First-principles data

* tetragonal Ti3Co4 in I4/mmm: r²SCAN total magnetic moment per atom 0.7 μB per atom
* TaS2 in P42/mnm: HSE06+D3(BJ) heat of formation -1.1 eV/atom [measured: TaS2 (phase not stated): formation enthalpy = -354 kJ/mol (298.15 K)]
* FePtSe in P-3m1, on the lattice of FeNiSe: HSE06+D3(BJ) D(E) averaged from about 0.2 eV below to about 0.2 eV above EF 0.349 states/eV per atom, spin polarization near the Fermi level 20.75 %, largest on-site spin moment 3.197 Bohr magnetons
* orthorhombic Pb2CdS2Se in Imm2: TASK (remark: doubtful) average electron effective mass 0.26 mₑ
* orthorhombic GaAl4As4Sb in Imm2: r²SCAN average electron effective mass 0.19 mₑ
* cubic carbon dioxide (CO2) in Pa-3: rev-vdW-DF2 bulk modulus K 10 GPa [measured: bulk modulus = 6.1 GPa (I)]
* trigonal HfSn2S2Se4 in P3m1: r2SCAN+D3(BJ) bulk modulus K 34 GPa
* Y6MoO12 in R-3: PBEsol V/N 13 Å³ per atom
* trigonal PbCd2S3 in P3m1: r²SCAN heat of formation -0.7 eV/atom
* monoclinic Mg3WN4 in C2/m, under biaxial strain of +1% in the (001) plane, other dimensions fixed: PBEsol average electron effective mass 1.18 mₑ
* monoclinic Sn3Pb3S2Te4 in Pm, +1% strain along [100], no Poisson relaxation: r²SCAN calculated smallest valence-to-conduction band gap at the same k-point 0.283 eV
* cubic PbSrInSbO6 in F-43m, at the lattice parameters of PbSrBiSbO6: CAM-B3LYP calculated smallest valence-to-conduction band gap at the same k-point 4.823 eV
* SrO2 in Pnma: HSE06 calculated smallest valence-to-conduction band gap at the same k-point 4.825 eV
* Mo7Co6 in R-3m: r²SCAN V/N 13 Å³ per atom
* PtO in F-43m: PBEsol D(E) averaged from about 0.2 eV below to about 0.2 eV above EF 1.470 states/eV per atom, ⟨vF⟩ 3.039 10⁵ m/s, relative total energy (P42/m phase taken as zero) 852.4 meV/atom
* tetragonal In3P2Sb in I4/mmm, at a pressure of 3 GPa: PBEsol V/N 22 Å³ per atom
* rhombohedral bismuth nickelate (BiNiO3) in R3m, at the lattice parameters of BiFeO3: MS-B86bl D(E) averaged from about 0.2 eV below to about 0.2 eV above EF 0.162 states/eV per atom, spin polarization near the Fermi level 94.56 %, largest on-site spin moment 1.086 Bohr magnetons [measured: unstrained BiNiO3 (P-1): ordered moment = 1.76 μB (for Ni, 5 K, neutron powder diffraction)]
* rhombohedral Sc2In2AlN5 in R-3m, R-3m ordered phase, 0% dissimilar pairs: HSE06 calculated electronic band gap 2.6 eV
* rhombohedral VCr4Mo2 in R-3m: MACE-MPA-0 (machine-learned potential) C44 123.3 GPa, Poisson's ratio (Voigt–Reuss–Hill average) 0.346, longitudinal sound speed in the polycrystalline material 7.072 km s⁻¹, polycrystalline shear wave velocity 3.432 km s⁻¹, θD from the mean sound velocity 485.2 K
* monoclinic Si3C4 in C2/m, shear strain of +3% between the [100] and [010] directions: PBEsol hole conductivity effective mass (directional harmonic mean) 0.463 mₑ, E_strained − E_unstrained 5.521 meV/atom, τ_shear 5.894 GPa
* orthorhombic NiRhAl2 in Imm2: PBEsol D(E) averaged from about 0.2 eV below to about 0.2 eV above EF 0.548 states/eV per atom, ⟨vF⟩ 4.375 10⁵ m/s
* monoclinic C5H5FAtN in P21/m: r2SCAN+D3(BJ) V/N 14 Å³ per atom
* monoclinic C14H8Se2 in P21/c: evGW@r2SCAN calculated smallest valence-to-conduction band gap at the same k-point 4.595 eV
* triclinic GaB4As3PSb in P1, biaxially strained by -1% in the (100) plane: HSE06 calculated smallest valence-to-conduction band gap at the same k-point 2.245 eV
* NiAs-type titanium monotelluride, at a pressure of 1.5 GPa: r²SCAN V/N 21 Å³ per atom [measured: TiTe (P63/mmc) at ambient pressure: volume = 20.34 Å³/atom (diffraction)]
* monoclinic ordered GaP0.6As0.4 in C2: HSE06 calculated smallest valence-to-conduction band gap at the same k-point 2.219 eV, median photon energy hν for optical transitions 5.126 eV [measured: GaP0.6As0.4 (alloy, F-43m): smallest direct gap = 2.16 eV (polycrystal, 1e+17 carriers per cm³, 300 K, electroreflectance)]
* cubic KTaN2 in Fd-3m: HSE06 calculated smallest valence-to-conduction band gap at the same k-point 2.377 eV [measured: KTaN2 (Pbca): band gap = 2.5 eV (powder, diffuse reflectance)]
* rhombohedral BaSr3O3 in R3m: PBEsol calculated electronic band gap 0.4 eV
* PoBiBr in P3m1, +2% uniaxial strain along [11-20]: PBE0 calculated electronic band gap 1.7 eV
* monoclinic VAu4 in C2/m, biaxially strained by -2.4% in the (001) plane: optB86b-vdW D(E) averaged from about 0.4 eV below to about 0.4 eV above EF 0.743 states/eV per atom, largest on-site spin moment 1.902 Bohr magnetons [measured: unstrained VAu4 (I4/m): ordered moment = 1 μB (for V, pulsed-field magnetization)]
* cubic WRh3 in Pm-3m: HSE06 (remark: without LO-TO splitting) highest-frequency Γ mode without LO–TO splitting 226 1/cm
* Pb5SnSe6 in P-3m1: HSE06 heat of formation -0.6 eV/atom